Simulation summary

Mo₄W₄Mg₃B₈ (I-4m2); r2SCAN+rVV10; ΔH_f: -0.36 eV/atom
MgO: MgO with 1 C, 2 O, 1 Ti and 1 H added, and 1 Mg removed, in charge state +1, structure 8f6919; r²SCAN; energy relative to the starting structure: -11.32 eV
Ni₂LaBaN₂ (Pmc2₁); r²SCAN; magnetic moment: 0.00 μB per atom
USb₂ (P4/nmm); r²SCAN; calculated band-gap energy: 0.00 eV; vs lab value: band gap = 0 eV (a metal, no gap)
Y₂LiKO₄ (P2/m), element: Li, temperature: 600, vacancies: 2; PET-MAD corrected by r2SCAN, by classical dynamics; base-10 logarithm of the lithium tracer diffusivity D* (or its upper bound) at 600 K and 2% vacancies on the Li sublattice, by MD using a DFT-corrected machine-learning potential: -5.54 cm²/s; base-10 logarithm of the partial ionic conductivity of lithium at 600 K with 2% of Li sites unoccupied (value or upper bound): -0.84 log₁₀ of S/cm; Arrhenius barrier E_act for Li diffusion at a vacancy fraction of 2% on Li sites, by MD with a DFT-corrected force field: 0.34 eV
ZrCuKS₃ (Cmcm); r²SCAN; magnetic moment: 0.00 μB per atom
IrZrB₄ (Cmmm); r²SCAN; magnetic moment: 0.00 μB per atom
ZrBaRa₂O₅ (P4/nmm); r²SCAN; elongation of the equilibrium morphology: 1; flatness of the Wulff polyhedron: 1.73; Wulff area fraction of the main facet family: 49 %; Wulff-averaged surface energy: 0.63 J m⁻²; E_f of a 5 nm nanoparticle: -3.033 eV/atom; ECS sphericity: 0.83
HfO2: monoclinic HfO2 with 1 Al and 1 H added, and 1 Hf and 2 O removed, structure 83c0eb; our DFT code (PBEsol); energy relative to the starting structure: -2.89 eV
NaN3 (Cmce); r2SCAN+rVV10; calculated density: 1.92 g/cm³; formation energy with respect to competing phases: 76 meV/atom; cohesive energy (E_coh): 3.98 eV/atom; vs lab value: NaN3 (F5_1, trigonal, R-3m): density = 1.846 g/cm³
ScLiCs₂Br₆ (P-6m2); HSE; calculated band-gap energy: 3.21 eV
CuInSe₂ grown at 600 °C (anion share 1, Cu share 1) with Cd at a doping level of 10^18 cm⁻³; VASP (PBEsol with hybrid band edges) (remark: a lower limit); log10 of the solubility limit in cm⁻³: 21.50
HgZn2F6 (P-31m); r2SCAN+rVV10; ΔH_f: -2.27 eV/atom
Al₂BeAs₂I₂ (P-42₁m); HSE06+D3; calculated minimum direct energy gap: 2.69 eV; calculated density: 4.35 g/cm³
Cu₂PbGeS₄ (P3₁21); r2SCAN+rVV10, averaged at 300 K; avg. m_h*: 1.10 m_e
HfZn₂S₄ (P-3m1), (01-11) slab; r2SCAN+rVV10; surface formation energy: 0.47 J m⁻²
YBC3 (Pmm2), no spin; r2SCAN+rVV10; volume per atom: 9.8 Å³ per atom
LaSCl (R-3m), (0001) slab; r2SCAN+rVV10; surface formation energy: 0.31 J m⁻²
Mo2GaC MAX phase (P63/mmc); GGA-PBE; ΔH_f: -0.13 eV/atom
TiGeSe (P4/nmm), compare: mixture; LDA against the same mixture; E(compound) − E(competing-phase mixture) in DFT-LDA: -17 meV/atom
Nd₄SrS₅F₄ (P4/nmm); r²SCAN; volume per atom: 19.3 Å³ per atom
Zr₂N₂Se (P6₃/mmc), (10-10) slab; r2SCAN+rVV10; ionisation energy: 5.57 eV
B2 PdY, (2 1 1) slab; GGA-PBE; work function φ: 3.10 eV
SiO2: α-quartz with 1 N and 1 O added, in charge state −2, structure 560f75; our DFT code (PBEsol); energy relative to the starting structure: -0.57 eV